{"compound": "LiH", "space_group": "P63/mmc, no. 194", "method": "GGA-PBEsol", "remark": "doubtful; without LO-TO splitting", "highest zone-center phonon frequency [cm⁻¹]": 1000, "experiment": "LiH (Fm-3m): highest zone-centre phonon 590.4 cm⁻¹ (zone-centre TO phonon)"}
{"compound": "AuAlS2", "space_group": "P42/m, no. 84", "method": "DFT-LDA", "remark": "doubtful: it relaxed to a cell whose proportions differ from the given one's by over 8%; without LO-TO splitting", "highest zone-center phonon frequency [cm⁻¹]": 511}
{"compound": "Mo3PtB4", "space_group": "Pmmm", "method": "PET-OMat-S (machine-learned potential)", "remark": "without LO-TO splitting", "highest zone-center phonon frequency [cm⁻¹]": 768}
{"compound": "CrRh2", "space_group": "Cm", "method": "MACE-MPA-0 (machine-learned potential)", "remark": "without LO-TO splitting", "highest zone-center phonon frequency [cm⁻¹]": 240}
{"compound": "rhombohedral LaAlO3", "space_group": "R-3c", "method": "GGA-PBEsol", "remark": "without LO-TO splitting", "highest zone-center phonon frequency [cm⁻¹]": 755}
{"compound": "C4H8N10S8", "space_group": "P-1, no. 2", "method": "HSE06+D3(BJ)", "remark": "without LO-TO splitting", "highest zone-center phonon frequency [cm⁻¹]": 3419}
{"compound": "Ga2BN3", "space_group": "Imm2", "system": "at 5 GPa", "method": "r²SCAN", "remark": "without LO-TO splitting", "highest zone-center phonon frequency [cm⁻¹]": 926}
{"compound": "Ni2PdAl", "space_group": "P4/mmm, no. 123", "method": "r²SCAN", "remark": "without LO-TO splitting", "highest zone-center phonon frequency [cm⁻¹]": 308}
{"compound": "MgTaPd6", "space_group": "P4/mmm, no. 123", "method": "r²SCAN", "remark": "without LO-TO splitting", "highest zone-center phonon frequency [cm⁻¹]": 246}
{"compound": "Au2Pb3", "space_group": "P63/mmc, no. 194", "method": "r²SCAN", "remark": "without LO-TO splitting", "highest zone-center phonon frequency [cm⁻¹]": 101}
{"compound": "CoPtNi2", "space_group": "P4/mmm, no. 123", "method": "EAM (force field)", "remark": "without LO-TO splitting", "highest zone-center phonon frequency [cm⁻¹]": 285}
{"compound": "BaAgPb6", "space_group": "P4/mmm", "method": "GGA-PBEsol", "remark": "without LO-TO splitting", "highest zone-center phonon frequency [cm⁻¹]": 109}
{"compound": "ScGaInYN4", "space_group": "Pm, no. 6", "method": "PET-OMat-S (machine-learned potential)", "remark": "without LO-TO splitting", "highest zone-center phonon frequency [cm⁻¹]": 603}
{"compound": "La6Sb3PSe2", "space_group": "C2/m, no. 12", "method": "GGA-PBEsol", "remark": "without LO-TO splitting", "highest zone-center phonon frequency [cm⁻¹]": 226}
{"compound": "spinel Mg2GeO4", "method": "GGA-PBEsol", "remark": "without LO-TO splitting", "highest zone-center phonon frequency [cm⁻¹]": 744, "experiment": "highest zone-centre phonon 777 cm⁻¹ (powder, Raman)"}
{"compound": "ScPd2Ga4", "space_group": "R-3m, no. 166", "method": "MACE-MPA-0 (machine-learned potential)", "remark": "without LO-TO splitting", "highest zone-center phonon frequency [cm⁻¹]": 225}